At the r2SCAN+rVV10 level, TiBF (Cmcm, no. 63) shows a width of the hyperbolic range of photon energy of 0.46 eV, a chroma C* of 10, a lightness L* of 71, a redness a* of 4, a yellowness b* of 9 and a least plasma energy over polarisations of 0.23 eV.
According to r2SCAN+rVV10, ThCu₆Sr₅O₁₂ (C2/m, no. 12) has a density of 6.57 g/cm³, an energy above competing phases of 39 meV/atom, a cohesive energy of 5.28 eV/atom and a states at Fermi level of 0.17 per eV per atom.
According to r²SCAN, Sr₃BaH₄I₄ (P4mm, no. 99) has a magnetic moment of 0.00 μB per atom.
According to GGA-PBEsol, CaRh6SiP3 (P-6m2) has a logarithmic mean energy of the phonons that couple of 18.9 meV, a London penetration depth without defects of 77 nm, a coherence length without defects of 3050 nm and a product of λ and the phonons' mean square energy of 206 meV².
At the the Bethe-Salpeter equation (on r2SCAN's bands) level, C2N4S2 (C2/m) shows a binding energy of the lowest singlet exciton by the Bethe-Salpeter equation of 1.419 eV and a splitting between the lowest singlet and triplet excitons of 1201.1 meV.
According to GGA-PBEsol, Mo₂SrN₂ (P3̄m1, no. 164) has a magnetic moment of 0.00 μB per atom.
According to DD-RSH-CAM with spin-orbit coupling, Ag₂KPS₄ (I4̄2m, no. 121) has a calculated excess of the least direct gap over the band gap by DD-RSH-CAM of 0.49 eV.
Measurements on MgLiN (alloy, Fm-3m) find a band gap of 3.3 eV. According to r²SCAN, MgLiN (Pnma, no. 62) has a least direct gap in r2SCAN, from whose bands the model starts of 2.97 eV.
According to r²SCAN, UMgB₂O₇ (Pbcm, no. 57) has a magnetic moment of 0.00 μB per atom.
Experiment gives ZrRh (phase not stated) a band gap of 0 eV (a metal, no gap). According to r²SCAN, ZrRh (Pnma) has a calculated band gap of 0.00 eV.
According to r²SCAN, WNbO₄ (P2₁, no. 4) has a largest atomic moment of 0.25 μB, a magnetisation of 0.00 T and a lead of parallel spins over the best other order of -19 meV per magnetic atom.
According to r2SCAN+rVV10, chalcopyrite NaPN₂ (I4̄2d, no. 122) has a formation energy of -0.86 eV per atom.
At the HSE level, Rb2BeTiO4 (Cc) shows a calculated band gap of 5.97 eV.
According to r²SCAN, Zn₂Lu (Imma, no. 74) has a formation energy of -0.42 eV per atom.
According to r²SCAN, Ti₄ZrNa₄O₁₂ (P3̄, no. 147) has a highest vibration at Γ, without the longitudinal shift of 914 cm⁻¹, a scattering efficiency of the strongest Raman line between 120 and 400 cm⁻¹ of 112.9 10⁻⁹ per cm and steradian, a scattering efficiency of all the Raman lines between 120 and 400 cm⁻¹, longitudinal ones aside of 665.7 10⁻⁹ per cm and steradian and a share of the strongest Raman line between 120 and 400 cm⁻¹ in the spectrum's area of 7 %.
At the HSE level, InTiTaN4 (Ima2) shows a calculated least direct gap of 1.71 eV.